Calculations on rhombohedral Hg4As (R-3m) with DFT-PBEsol yield a lattice parameter a of 3.059 Å, a c-axis length of 41.25 Å, a ρ of 13.07 g/cm³ and an average distance from each atom to its closest neighbor of 3.059 Å.

Calculations on monoclinic W4S7Te (Cm) (uniaxially strained by -0.8% along [100]) with GFN1-xTB (tight binding) yield a harmonic mean of the directional hole effective masses of 0.684 m0, a ΔE vs. the undeformed cell of 0.662 meV per atom and an applied uniaxial stress (σ > 0 for tension) of -1.537 GPa.

Calculations on cubic Ge4SeS3 (Pm-3m) with PET-OMat-S (machine-learned potential) yield a volume of 20.9 Å^3/atom.

With MS2, we obtain for ScGaAlN3 (I4mm) a volume of 9.8 Å^3/atom.

With DFT (LDA), we obtain for CoAuCu2Sn4 (P2/m) (-3% biaxial strain in the (001) plane) a density of states within about 0.2 eV of the Fermi energy of 0.512 states/eV per atom.

Calculations on Co2Si (P63/mmc) (at 16 GPa) with PW91 yield a theoretical bandgap of 0.00 eV. In experiments on Co2Si (Pnma) at ambient pressure, the band gap is 0 eV (metallic, no gap).

With SevenNet-0 (machine-learned potential), we obtain for tetragonal NaNbO3 (P4/mbm) an E − E(R3c) of 15.72 meV per atom.

Calculations on Hf2Ti2CrC5 (R-3m) (-2% biaxial strain in the (0001) plane) with DFT-PBEsol yield a volume of 10.2 Å^3/atom.

With DFT (LDA), we obtain for monoclinic BeHgZn2Te4 (C2) (+2.4% (001) biaxial strain) a harmonic mean of the directional hole effective masses of 0.152 m0.

With DFT (LDA), we obtain for trigonal WNb2 (P-3m1) (remark: without LO-TO splitting) a highest phonon wavenumber at q = 0 (without LO–TO splitting) of 229 1/cm.

With DFT-PBE, we obtain for rhombohedral SrAl2TiO6 (R32) a theoretical direct band gap of 1.964 eV.

Calculations on tetragonal Au3Cu2Ag3 (P-4m2) (+3% (001) biaxial strain) with EAM (force field) yield a volume of 15.9 Å^3/atom.

With DFT (r2SCAN), we obtain for Ba2SrWO6 (R-3) (+0.5% uniaxial strain along [0001]) a theoretical direct band gap of 3.430 eV.

With DFT-PBEsol, we obtain for ε-ZrH2 (I4/mmm) a density of states within about 0.2 eV of the Fermi energy of 0.196 states/eV per atom, an average vF of 4.595 10⁵ m/s, a Hill shear modulus of 33.17 GPa, an E_Hill of 92.28 GPa, an elastic modulus C11 of 240.5 GPa and an elastic modulus C12 of 100.0 GPa.

With DFT-PBE, we obtain for cubic VMnCoGa (P-43m) a theoretical band gap on the k-point mesh, which may exceed the true gap (0 if below 0.1 eV) of 0.00 eV.

Calculations on a sheet of Mo2SSe3 with DFT (LDA) (remark: doubtful) yield an electron affinity χ of 4.43 eV.

Calculations on monoclinic Sc3AlN4 (C2/m) with DFT (r2SCAN) yield a volume of 10.7 Å^3/atom.

With DFT-PBE, we obtain for rhombohedral In2GaAlSe6 (R3) (uniaxially strained by -1.5% along [11-20]) a volume of 24.0 Å^3/atom.

With DFT-PBE, we obtain for rock-salt GaN (Fm-3m) a theoretical direct band gap of 2.382 eV. Measurements on GaN (wurtzite, P63mc) find a band gap of 3.42 eV.

With DFT-PBE, we obtain for hexagonal AuPd4In3 (P-6m2) (remark: doubtful) a density of states within about 0.2 eV of the Fermi energy of 0.614 states/eV per atom.

Calculations on rhombohedral InGaS3 (R3c) with GW (G0W0@PBEsol) yield a theoretical bandgap of 0.92 eV. Experiment gives InGaS3 (P61) a band gap of 2.73 eV (imaging spectroscopic ellipsometry).

With DFT-PBEsol, we obtain for a sheet of VSe2 (+1% in-plane biaxial strain) (remark: not the ground state) a theoretical bandgap of 0.00 eV.

Calculations on rhombohedral NiCoAl5 (R3m) with PET-OMat-S (machine-learned potential) yield a bulk modulus of 107 GPa.

With PET-OMat-S (machine-learned potential), we obtain for orthorhombic TaCrN2 (Imm2) a Hill shear modulus of 194.4 GPa, an E_Hill of 492.7 GPa, a Voigt-Reuss-Hill Poisson ratio ν_VRH of 0.267, a polycrystalline longitudinal elastic wave velocity vl of 7.355 km s⁻¹, a transverse acoustic velocity vT in polycrystalline form of 4.145 km s⁻¹ and a θD^el of 646.5 K.